With SevenNet-0 (machine-learned potential), we obtain for trigonal PbSi3Ge4 in P3m1, no. 156 (remark: without LO-TO splitting) a highest-frequency Γ mode without LO–TO splitting of 362 cm^-1.
With DFT-LDA, we obtain for tetragonal LuBiTi2O6 in P4/mmm, no. 123 an average DOS within approximately ±0.2 eV of the Fermi level of 0.592 states/eV per atom.
With GFN1-xTB (tight binding), we obtain for tetragonal GeSi6C7 in I-4m2, no. 119 (on the lattice of SnSi6C7) a calculated min. direct gap of 2.171 eV.
Calculations on trigonal ordered AlP0.5Sb0.5 in P3m1, no. 156 with HSE yield a calculated bandgap of 1.0 eV.
Calculations on hexagonal MoP in P6_3/mmc, no. 194 with GGA-PBE yield a density of 7.231 g/cc, an average nearest-neighbor distance of 2.465 Å, an a of 3.233 Å, a cell length c of 6.441 Å and a P-site bond length averaged over the 6 nearest neighbours of 2.465 Å. Measurements on MoP (P-6m2) find a density of 7.34 g/cm³.
Calculations on tetragonal LaCuOSe in P4/nmm, no. 129 (+2% uniaxial strain along [100]) with HSE yield a calculated bandgap of 2.6 eV. When unstrained LaCuOSe (P4/nmm) is measured, the band gap is 2.82 eV.
With GGA-PBE, we obtain for orthorhombic TiSnO4 in Pnc2, no. 30 a density of 5.546 g/cc, an average nearest-neighbor distance of 1.928 Å, an a of 5.105 Å, a cell length b of 4.700 Å, a cell length c of 5.755 Å and a Sn-site bond length averaged over the 7 nearest neighbours of 2.257 Å.
With DFT-LDA, we obtain for Heusler MnCo2Si in Fm-3m a ΘD (elastic) of 588.7 K. As measured, MnCo2Si (Fm-3m) has a Debye temperature of 520 K (calorimetric, low-temperature specific heat).
With PET-OMat-S (machine-learned potential), we obtain for orthorhombic GeSb2Se2Te2 in Imm2, no. 44 (remark: without LO-TO splitting) a highest-frequency Γ mode without LO–TO splitting of 196 cm^-1.
With optB86b-vdW, we obtain for tetragonal ZrTi2N3 in I4/mmm, no. 139 a cell volume per atom of 10 Å³ per atom.
With PBEsol+D3(BJ), we obtain for a nanosheet of BiSbS3 (+1.5% biaxial strain in its plane) (remark: doubtful) a hole eff. mass (directional harmonic avg.) of 0.984 m0.
Calculations on Ag with vdW-DF-C09 yield a cell volume per atom of 17 Å³ per atom. As measured, Ag (Fm-3m) has a volume of 17.05 Å³/atom (293 K, diffraction).
With GGA-PBE, we obtain for Co2RuSi in Fm-3m a density of 8.532 g/cc, an average nearest-neighbor distance of 2.499 Å, an a of 5.772 Å and a Ru-site bond length averaged over the 8 nearest neighbours of 2.499 Å.
Calculations on monoclinic Cs4LiAgV2O8 in Cm, no. 8 with HSE yield a calculated min. direct gap of 4.737 eV.
With r²SCAN, we obtain for trigonal InBNSb in P3m1, no. 156 a density of states at the Fermi energy of 0.130 states/eV per atom.
Calculations on HfTa2Nb2N5 in I4mm (+1.6% biaxial strain in the (001) plane) with MACE-MPA-0 (machine-learned potential) yield a cell volume per atom of 11 Å³ per atom.